{"compound": "Re2SSe2Te", "space_group": "P3m1", "method": "DFT (PBEsol)", "density of states within about 0.2 eV of the Fermi level [states/eV per atom]": 0.721}
{"compound": "Cu2GaAlO4", "space_group": "P-3m1", "method": "r²SCAN+D4", "remark": "doubtful", "hole mass (harmonic mean over directions) [m_e]": 3.247}
{"compound": "Sn2PtS6", "space_group": "P-3m1", "method": "GW (G₀W₀@PBE)", "computed band gap [eV]": 1.18}
{"compound": "RuNiSi4", "space_group": "R-3m", "system": "at p = 3 GPa", "method": "r2SCAN meta-GGA", "density of states within about 0.2 eV of the Fermi level [states/eV per atom]": 0.309}
{"compound": "Ga3B3N5As", "space_group": "Cm", "system": "+1.6% uniaxial strain along [100]", "method": "DFT (PBEsol)", "computed band gap [eV]": 0.47}
{"compound": "MnFe2Ru2Ni7", "space_group": "Pmmm", "method": "SCAN", "magnetic moment [μB per atom]": 1.33}
{"compound": "TaNb4N5", "space_group": "Amm2", "system": "+1.6% biaxial strain in the (001) plane", "method": "r2SCAN meta-GGA", "longest distance from N to its first shell of neighbours [Å]": 2.265, "strain normal to the (001) plane [%]": -0.885}
{"compound": "FeGa2", "space_group": "P4/mmm", "method": "MACE-MPA-0 (machine-learned potential)", "lowest optical phonon at the zone centre (negative if imaginary) [cm⁻¹]": 95.64}
{"compound": "ZrTe2I2", "system": "two-dimensional structure", "method": "HSE06 hybrid DFT", "computed band gap [eV]": 1.75}
{"compound": "Li2BiGaO4", "space_group": "P-3m1", "method": "r2SCAN meta-GGA", "electron effective mass [electron masses]": 0.32}
{"compound": "Ta3Co8Al", "space_group": "R3m", "system": "at 5 GPa", "method": "DFT (PBE)", "magnetic moment [μB per atom]": 0.25}
{"compound": "rutile SnO2", "space_group": "P42/mnm", "system": "+1.2% biaxial strain in the (110) plane", "method": "SevenNet-l3i5 (machine-learned potential)", "volume [Å³ per atom]": 12.9, "experiment": "unstrained SnO2 (P42/mnm): volume 11.91 Å³/atom (diffraction)"}